DFT-PBEsol predicts that monoclinic ordered Hf₀.₅Ti₀.₅NbN₂ [P2/m, #10] (ε_[001] = +0.5%, uniaxial) has a mean density of states in a window of roughly ±0.2 eV centred on E_F of 0.392 states/eV per atom, a strain-induced change in total energy of 0.282 meV/atom and a uniaxial stress σ (positive in tension) of 1.829 GPa.
optB86b-vdW predicts that cubic ScPb₂AsS₆ [Fm-3m, #225] has a mean density of states in a window of roughly ±0.2 eV centred on E_F of 0.551 states/eV per atom.
SevenNet-l3i5 (machine-learned potential) predicts that fluorite-type SiO2 [Fm-3m] has an E_form of -1.53 eV/atom. Experimentally, SiO2 (α) has a formation enthalpy of -910.7 kJ/mol (single crystal, 298.15 K, calorimetry).
PBE+D3(BJ) gives defect chalcopyrite mercury gallium sulfide [I-4, #82] (ε_[001] = +2%, uniaxial) an effective mass of electrons of 0.20 m0.
DFT-HSE06 predicts that monoclinic BaS₂ (barium disulfide) [C2/c, #15] has a calculated electronic band gap of 2.53 eV. In the lab, BaS2 (C2/c) shows an optical gap of 2.7 eV (give or take 0.1, taken as an indirect gap, at room temperature, from a Tauc plot of transmittance, on a polycrystalline film).
PET-OMat-S (machine-learned potential) predicts that tetragonal LiFeAs (lithium iron arsenide) [P4/nmm, #129] (ε_[001] = +1.5%, uniaxial) has a strain-induced change in total energy of 0.715 meV/atom and a uniaxial stress σ (positive in tension) of 0.965 GPa.
MACE-MPA-0+D3(BJ) (machine-learned potential) gives trigonal ordered HfS₁.₇₅Se₀.₂₅ [P3m1, #156] a mean atomic volume of 21.9 A^3/atom.
DFT-r2SCAN predicts that tetragonal SnCO₄ [I-4, #82] (remark: doubtful) has a hole effective mass m_h* harmonically averaged over directions of 3.027 m0.
SCAN predicts that a two-dimensional crystal of PbO (plumbous oxide) has a CBM depth below vacuum of 1.96 eV.
DFT-PBEsol gives double perovskite LiSr₂ReO₆ [Fm-3m, #225] (ε_[111] = +2%, uniaxial) a mean atomic volume of 12.0 A^3/atom.
rVV10 predicts that alpha-MoCl3 [C2/m] (-1.2% biaxial strain in the (001) plane) has a unit cell dimension a of 6.076 Å, a b-axis length of 9.735 Å, a length of lattice vector c of 6.340 Å, a ρ_calc of 3.756 g/cm3, an average distance from each atom to its closest neighbor of 2.429 Å and a minimum first-shell coordination distance d_min of Cl of 2.392 Å. Experimentally, MoCl3 (C2/m) has a = 6.112, b = 9.782, c = 6.315 Å (300 K, powder X-ray diffraction, on the paper's own axes). Experimentally, unstrained MoCl3 (α, C2/m) has a density of 3.74 g/cm³.
DFT-PBE predicts that orthorhombic Co₄Ni₃Cu [Pmmm, #47] (at 4 gigapascals) has a mean density of states in a window of roughly ±0.2 eV centred on E_F of 1.163 states/eV per atom, an electron spin polarization in an energy window around E_F of -73.13 % and a maximum spin magnetic moment on a single atom of 1.756 μ_B.
vdW-DF-cx gives orthorhombic BN (boron nitride) [Fmm2, #42] a mean atomic volume of 8.7 A^3/atom. When BN (F-43m) is measured, the volume is 5.91 Å³/atom (diffraction).
DFT-PBEsol predicts that monoclinic ordered Ga₁.₅Al₀.₅O₃ [Cm, #8] (at 3 gigapascals) has a unit cell dimension a of 12.06 Å, a b-axis length of 2.991 Å, a length of lattice vector c of 5.751 Å, a ρ_calc of 5.480 g/cm3, an average distance from each atom to its closest neighbor of 1.848 Å and a minimum first-shell coordination distance d_min of Ga of 1.826 Å.
SevenNet-l3i5 (machine-learned potential) predicts that monoclinic ordered CoW₀.₅Mo₀.₅O₄ [P2, #3] has a mean atomic volume of 11.4 A^3/atom.
PET-OMat-S (machine-learned potential) predicts that trigonal AuCuCoSn [P3m1, #156] has an E_form of 0.15 eV/atom.
MACE-MPA-0 (machine-learned potential) predicts that MnCoNi6 [C2/m] has a lowest ω_opt(Γ) (< 0 if imaginary) of 132.0 cm-1.
DFT-r2SCAN predicts that Zr4Al2CN [P-3m1] has a mean density of states in a window of roughly ±0.4 eV centred on E_F of 0.351 states/eV per atom.
DFT (LDA) gives monoclinic CoV₂S₂Se₂ [Cm, #8] (ε_biax = -0.5% in the (001) plane) a unit cell dimension a of 11.97 Å, a b-axis length of 3.209 Å, a length of lattice vector c of 5.836 Å, a ρ_calc of 6.312 g/cm3, an average distance from each atom to its closest neighbor of 2.289 Å and a minimum first-shell coordination distance d_min of V of 2.254 Å.
DFT-PBEsol predicts that NiNb2O6 [P-1] has a magnetic moment of 0.22 μB per atom.
DFT-PBEsol gives orthorhombic MnCoNi₂ [Pmmm, #47] (ε_biax = -2.4% in the (001) plane) (remark: not the ground state) a unit cell dimension a of 2.410 Å, a b-axis length of 3.453 Å, a length of lattice vector c of 5.010 Å, a ρ_calc of 9.207 g/cm3, an average distance from each atom to its closest neighbor of 2.410 Å and a longest Ni bond length in the first coordination shell of 2.553 Å.
DFT-PBEsol predicts that trigonal Ga₃PAs₂ [P3m1, #156] has a G_H of 46.51 GPa, a polycrystalline Young's modulus (Hill) of 115.5 GPa, an elastic stiffness coefficient c11 of 144.5 GPa, an elastic stiffness coefficient c12 of 44.25 GPa and an elastic stiffness coefficient c13 of 34.73 GPa.
DFT-PBEsol gives monoclinic LiAu₇O₄ [C2/m, #12] (remark: without LO-TO splitting) a maximum zone-center phonon frequency (no LO-TO splitting) of 733 cm-1.
DFT-PBEsol predicts that a two-dimensional crystal of MoSe₂ (molybdenum(IV) selenide) has a CBM depth below vacuum of 3.96 eV.